Simulation summary

## GdOs$_{2}$ (P6$_{3}$/mmc, #194)
PBE results
volume: 18 Å³/atom
expt.: volume = 18.05 Å³/atom (diffraction)

## Bi$_{2}$O$_{2}$Se (Pnma, #62)
HSE06 results
theoretical least direct gap: 2.26 eV

## Rb2LiLuF6 (Fm-3m)
r2SCAN results
density: 5.11 g/cm³
cohesive energy: 4.86 eV/atom

## TlCu2GaSe4 (I-42m)
HSE06 with spin-orbit coupling results
excess of the least direct gap over the band gap by HSE06 with spin-orbit coupling: 0.00 eV
narrowing of HSE06's band gap by spin-orbit coupling: 0.07 eV